r2SCAN gives Fe2 Pd1 (P6₃/mmc, hexagonal) a volume of 13.0 Å³/atom.
r2SCAN predicts that Cl1 In23 Mo1 S47 Sc8 (P1, triclinic) has a volume of 22.0 Å³/atom.
r2SCAN gives Cr1 S3 V1 (P2₁/m, monoclinic) a calculated Eg of 0.43 eV.
r2SCAN gives GdCu6AlSb6F42 (P-1) a density of 4.36 g/cc, an energy above the convex hull of competing phases of 80 meV per atom, an E_coh per atom of 3.92 eV/atom and a total DOS at the Fermi energy of 0.37 per eV per atom.
r2SCAN+rVV10 predicts that Ba2 La12 Pd1 Te13 (R-3, rhombohedral) has a calculated Eg of 0.00 eV.
r2SCAN+rVV10 predicts that a neutral In vacancy in LiIn5Se8 (P-42m) (In-rich) has a formation energy E_f of 3.64 eV.
r2SCAN+rVV10 predicts that CsAg2I3 (Cmcm) has a volume of 39.0 Å³/atom. Experiment gives CsAg2I3 (Pnma) a volume of 39.52 Å³/atom (diffraction).
PBEsol predicts that Li2 Sb3 Sc6 Se6 (P-31m, trigonal) has a total magnetic moment per atom of 0.00 Bohr magnetons per atom.
PBEsol+U+V (U and V by linear response) gives orthorhombic CrVO₄ (Cmcm, orthorhombic) (element: Cr) a maximum local magnetic moment (PBEsol+U+V) of 2.46 μB.
HSE06 predicts that O3 Sc1 Y1 (R-3, rhombohedral) has a calculated minimum direct band gap of 6.34 eV and a calculated band gap in the presence of spin-orbit coupling of 6.21 eV. Measurements on O3 Sc1 Y1 (phase not stated) find a band gap of 5.8 eV (film, co-sputtered on Ge).
r2SCAN predicts that the (10-2) surface of FeCoGe2 (P21) has an E_surf of 1.20 J/m².
r2SCAN predicts that interstitial Cu in Nb2Mo2O11 (P-1) has a relaxation volume of one Cu interstitial of 5.0 Å3 and a Δμ_tot of the cell upon incorporation of a single Cu atom of 0.95 μB.
r2SCAN gives Ni6CdSnN2 (Fm-3m) a G of 69 GPa and an E of 186 GPa.
r2SCAN gives K1 Mo1 Pb12 S14(3-1-24) (R-3, rhombohedral) an ionization energy of 4.06 eV.
r2SCAN gives TiFe40Zn7 (Cm) a formation energy of 0.00 eV/atom.
r2SCAN predicts that Na2 Nb3 O6(0001) (P6₃/mcm, hexagonal) (slab: large) has a CO adsorption energy (r2SCAN) of -0.41 eV.